Computed values

Crystal & Case & Functional & Mean atomic volume [Å³/atom] & measured \\
\hline
rutile-type zirconium oxide & (001) biaxial strain, ε = -1% & DFT (PBEsol) & 12.6 & unstrained ZrO2 (P21/c): volume = 11.70 Å³/atom (diffraction) \\